DFT results

[HSE12s] alpha-Cu3V2O8 (space group P-1), Al substituting for Cu (4-fold site), 1 in 6: computed widest gap in the density of states around EF = 2.721 eV, computed HOMO-LUMO gap = 0.000 eV, net spin magnetic moment per cell = 4 μB, largest single-site spin moment (m_max) = 0.824 μB; vs lab value: undoped Cu3V2O8 (P-1): band gap 2.18 eV (powder, diffuse reflectance)
[HSE06] Ag3NO3Se (space group No. 161), substitutional Ge impurity at the Se site, on 1 of 4 sublattice sites: computed widest gap in the density of states around EF = 0.868 eV, computed HOMO-LUMO gap = 0.634 eV, net spin magnetic moment per cell = 2 μB, largest single-site spin moment (m_max) = 0.662 μB